Calculated properties

monoclinic CaSn(CO3)2 in P2_1/c, monoclinic; r2SCAN+rVV10; volume per atom 12.3 Å3/atom
NbMoO2 in R-3m; r2SCAN meta-GGA; volume per atom 12.1 Å3/atom
tetragonal KLiS (potassium lithium sulfide) in P4/nmm, tetragonal; r2SCAN+rVV10; volume per atom 21.2 Å3/atom
tetragonal Ti-Cu-Sn compound Ti2CuSn in I4/mmm, tetragonal; r2SCAN meta-GGA; volume per atom 16.6 Å3/atom
SnMoSe5 in P1; r2SCAN+rVV10; volume per atom 24.8 Å3/atom
tetragonal Ba2SnTcO6 (barium tin technetium oxide) in P4/mmm, tetragonal; HSE06 hybrid DFT; volume per atom 13.5 Å3/atom
monoclinic HfSi2N4 in P2_1, monoclinic; r2SCAN meta-GGA; volume per atom 12.4 Å3/atom
cubic LaCmAu2 in Fm-3m, cubic; r2SCAN meta-GGA; volume per atom 25.6 Å3/atom
rhombohedral AlF3 (aluminum fluoride) in R3, rhombohedral; r2SCAN meta-GGA; volume per atom 15.1 Å3/atom [experimental value: AlF3 (R-3c): volume 10.92 Å³/atom (diffraction)]
orthorhombic Th-Os-Ga compound Th3Os2Ga2 in Immm, orthorhombic; r2SCAN meta-GGA; volume per atom 22.9 Å3/atom
monoclinic CaLa2IrO6 (calcium lanthanum iridium oxide) in C2/c, monoclinic; r2SCAN meta-GGA; volume per atom 14.7 Å3/atom
Ba3Ru2P4 in C2/c; r2SCAN meta-GGA; volume per atom 26.2 Å3/atom